Simulation summary

[DFT-PBE] GeSi3C3Sn [P3m1], -1.6% uniaxial strain along [11-20]: cell parameter a = 3.400 angstrom, lattice parameter c = 11.44 angstrom, ρ_calc = 4.566 g/cc, mean distance to the closest neighbouring atom = 1.966 angstrom, shortest Sn nearest-neighbour distance = 2.124 angstrom, d_max from Sn to its first coordination shell = 2.129 angstrom
[TPSS] ordered W0.5Mo0.5Si2 [Cmme]: electronic DOS in a window of about ±0.4 eV centered on the Fermi energy = 0.113 states/eV per atom
[DFT-PBEsol] ordered Sn0.5Ge0.5N [Ima2], +3% equibiaxial strain in (010), other strain components zero: CBM effective mass = 0.29 mₑ
[DFT-PBE] sulfur (S) [P3_121] (remark: doubtful): volume per atom = 32 Å³/atom [measured: S (Fddd): volume 25.52 Å³/atom (diffraction)]
[PET-OMAD-S (machine-learned potential)] Nowotny–Juza lithium zinc phosphide, (001) plane strained biaxially by +2%: volume per atom = 16 Å³/atom [measured: unstrained LiZnP (F-43m): volume 16.08 Å³/atom (diffraction)]
[SevenNet-0 (machine-learned potential)] Sr2HfSnO6 [I4/m]: lowest zone-centre optic mode frequency (negative when imaginary) = -79.98 cm-1
[SCAN] sphalerite (zinc sulphide), uniaxial ε_[001] = +1.6%, ε⊥ = 0: direction-averaged hole mass mh (harmonic mean) = 0.390 mₑ [measured: unstrained ZnS (zincblende, F-43m): hole mass 0.59 m_e (300 K)]
[DFT (r2SCAN)] Cu2MnSn [Cmcm]: d_max from Cu to its first coordination shell = 3.027 angstrom